MnGeTe$_2$ [I4$_1$/amd, tetragonal] by HSE → calculated electronic band gap 0.62 eV
As$_2$Te$_2$IBr [P3m1, trigonal] by HSE → calculated electronic band gap 1.19 eV
ZrO2 [Pbcn] by HSE → calculated electronic band gap 5.97 eV; vs lab value: ZrO2 (phase not stated): band gap 5.8 eV (indirect)
germanium telluride [Imm2, orthorhombic] by HSE → calculated electronic band gap 0.71 eV; vs lab value: GeTe (distorted rock salt, R3m): band gap 0.6 eV
SrZrO3 [R-3c] by r²SCAN → calculated electronic band gap 4.25 eV
CaCdSn2O6 [R3] by HSE → calculated electronic band gap 3.18 eV
Cs$_2$LiScF$_6$ [Fm$\bar{3}$m, cubic] by HSE → calculated electronic band gap 9.14 eV
calcium scandate [Pnma, orthorhombic] by HSE → calculated electronic band gap 5.25 eV
ordered IrGe$_{0.5}$Si$_{0.5}$ [Pmn2$_1$, orthorhombic] by GGA-PBEsol → calculated electronic band gap 0.00 eV
Tl$_2$ZnGeSe$_4$ [I$\bar{4}$2m, tetragonal] by HSE → calculated electronic band gap 0.92 eV
Sr2(CN2)F2 [P-3m1] by HSE → calculated electronic band gap 5.05 eV
MgAl [P4/mmm, tetragonal] by r²SCAN → calculated electronic band gap 0.00 eV; vs lab value: MgAl (phase not stated): band gap 0 eV (metallic, no gap)
Rb$_2$CuTaS$_4$ [Fddd, orthorhombic] by HSE → calculated electronic band gap 3.02 eV
ThMn$_4$As$_4$ [P2/m, monoclinic] by HSE → calculated electronic band gap 0.19 eV
LiRaF3 [Pm-3m] by an optimally tuned hybrid with spin-orbit coupling → calculated electronic band gap 11.39 eV
CaCu$_4$Ga [P$\bar{6}$m2, hexagonal] by GGA-PBE → calculated electronic band gap 0.00 eV
KAgRe2O8 [I-4] by HSE → calculated electronic band gap 4.17 eV
BaIn$_2$O$_4$ [Fd$\bar{3}$m, cubic] by r2SCAN+rVV10 → calculated electronic band gap 2.12 eV; vs lab value: BaIn2O4 (monoclinic, P21/c): band gap 2.8 eV (powder, diffuse reflectance)
Li3CuS2 [Ibam] by r2SCAN+rVV10 → calculated electronic band gap 2.15 eV
zinc-blende GaAs [F-43m] by DD-r2SCANH with spin-orbit coupling → calculated electronic band gap 1.19 eV; vs lab value: band gap 1.4 eV (300 K)
TlBS$_2$ [R$\bar{3}$c, rhombohedral] by HSE → calculated electronic band gap 2.58 eV
RbBiTi$_2$O$_6$ [P4mm, tetragonal] by GGA-PBEsol → calculated electronic band gap 2.36 eV
Zn$_2$In$_2$S$_5$ [R3m, rhombohedral] by HSE → calculated electronic band gap 0.86 eV; vs lab value: band gap 2.7 eV (IIIa, 300 K, direct, E perpendicular to c, absorption)
CsSbO$_2$ [C2/c, monoclinic] by HSE → calculated electronic band gap 3.41 eV